Calculated properties

Calculations on V5W3Pd4 (I4mm) (I4mm order with 33% unlike pairs) with r2SCAN meta-GGA yield a mean atomic volume of 15 Å3/atom.
With TM, we obtain for CsGdO2 (P63/mmc) (+4.5% isotropic strain within the (0001) plane) a mean atomic volume of 20 Å3/atom.
Calculations on hexagonal dilithium peroxide (P63/mmc) (uniaxially strained by -1.5% along [1-100]) with r2SCAN meta-GGA yield a mean atomic volume of 8 Å3/atom. Experiment gives unstrained LiO (P63/mmc) a volume of 8.47 Å³/atom (diffraction).
Calculations on YSc2S3 (P-3m1) (uniaxially strained by -2% along [11-20]) with MACE-MPA-0 (machine-learned potential) yield a mean atomic volume of 19 Å3/atom.
Calculations on Fe3SnSe2 (P63/mmc) with r2SCAN+rVV10 yield a mean atomic volume of 19 Å3/atom.
Calculations on LiBaCa3B3N6 (R-3m) with GGA-PBEsol yield a mean atomic volume of 13 Å3/atom.
Calculations on CH3Cl (Cmc21) (at 1.5 GPa) with HSE06+D3 yield a mean atomic volume of 11 Å3/atom.
With BEEF-vdW, we obtain for PbHgSe2 (P4/mmm) a mean atomic volume of 29 Å3/atom.
With r2SCAN meta-GGA, we obtain for CdTiPt6 (P4/mmm) a mean atomic volume of 16 Å3/atom.
With HSE06 hybrid DFT, we obtain for Fe2RhCo2NiGa2 (P-4m2) a mean atomic volume of 12 Å3/atom.
Calculations on UPtGa5 (P4/mmm) with r2SCAN meta-GGA (remark: not the ground state) yield a mean atomic volume of 18 Å3/atom.
Calculations on Al4Ir3RhCo2 (Amm2) with MACE-MPA-0 (machine-learned potential) yield a mean atomic volume of 13 Å3/atom.
With rev-vdW-DF2, we obtain for GeZnO2 (P4mm) a mean atomic volume of 15 Å3/atom.
Calculations on Pt16BiP (C2/m) with HSE06 hybrid DFT yield a mean atomic volume of 16 Å3/atom.
Calculations on elemental silicon (Ia-3) (uniaxially strained by +3.6% along [001]) with WC yield a mean atomic volume of 18 Å3/atom. In experiments on unstrained Si (Ia-3), the volume is 18.26 Å³/atom (diffraction).
Calculations on Hg4MnSe4Te (I-4) with DFT-LDA yield a mean atomic volume of 28 Å3/atom.